DFT results

- LiMgN (F-43m): HSE calculated band gap 3.54 eV [measured: LiMgN (alloy, Fm-3m): band gap 3.3 eV]
- InGeAsO6 (P42nm): DD-r2SCANH with spin-orbit coupling calculated band gap 3.41 eV
- Sr₂MnGe₃(PO₄)₆ (P-1): r2SCANh calculated band gap 5.66 eV
- LiBaCdInSe₄ (I-4): r²SCAN calculated band gap 1.86 eV
- TaSbO5 (P21/c): HSE calculated band gap 4.55 eV
- Ge₉O₁₇ (P2₁): HSE calculated band gap 2.48 eV
- Ge₂ClF₃ (P2₁3): HSE calculated band gap 4.95 eV
- La₃O₃(O₂)₂ (Cm): HSE calculated band gap 1.84 eV
- Rb₃W₂O₈ (P2/c): HSE calculated band gap 2.54 eV
- Y2Ru2In (P4/mbm): r²SCAN calculated band gap 0.00 eV
- ordered In₀.₂₅Ga₀.₇₅N (P-43m): HSE calculated band gap 2.14 eV [measured: In0.25Ga0.75N (alloy, wurtzite, P63mc): band gap 2.71 eV (film, spectroscopic ellipsometry)]
- Li₃Zn₄GaAl₂Si₁₀S₁₀ (Cm): HSE calculated band gap 1.17 eV
- GaAl3P4 (P3m1): evGW0 calculated band gap 2.78 eV
- TiV₂ZnC₂ (R-3m): r²SCAN calculated band gap 0.00 eV
- Mg₄HfSn₄GeF₃₀ (P-1): HSE calculated band gap 4.75 eV
- FeSbS (P21/c): HSE calculated band gap 1.35 eV
- AgInSnSe₂S₂ (Imma): G0W0 with spin-orbit coupling calculated band gap 1.06 eV
- K₃BiS₃ (P2₁3): HSE calculated band gap 3.43 eV
- BaSr₂Ge₄Se (I4/mcm): r2SCAN+rVV10 calculated band gap 0.67 eV
- InAsS₄ (I-4): HSE calculated band gap 2.93 eV
- Mg₁₂AsTe₁₀Br (P-42m): HSE calculated band gap 2.92 eV
- Ag3VO4 (C2/c): HSE calculated band gap 2.36 eV
- CsPa3O2N4 (C2/m): HSE calculated band gap 2.73 eV
- SrY2Te4 (Pnma): HSE calculated band gap 1.45 eV
- Ag5ZnBeAl5Te12 (C2): HSEsol calculated band gap 2.03 eV
- Y2Mn3Te3O18 (R-3c): r2SCAN+rVV10 calculated band gap 2.68 eV
- Hf16Ta2CdGa4C12Bi4 (P-3m1): r2SCAN+rVV10 calculated band gap 0.00 eV
- Pr₃Ni₃Sb₄ (I-43d): HSE (remark: 4f levels left out) calculated band gap 0.00 eV
- K₂ZnS₂ (Ibam): HSE calculated band gap 3.82 eV [measured: band gap 3.9 eV (powder, diffuse reflectance)]
- Zr(TeO₃)₂ (P2₁/c): HSE calculated band gap 4.52 eV
- CsTi₃GaSb₄ (P6/mmm): HSE calculated band gap 0.00 eV
- NiCd₇Si₈As₁₂P₄ (P1): B3LYP calculated band gap 1.57 eV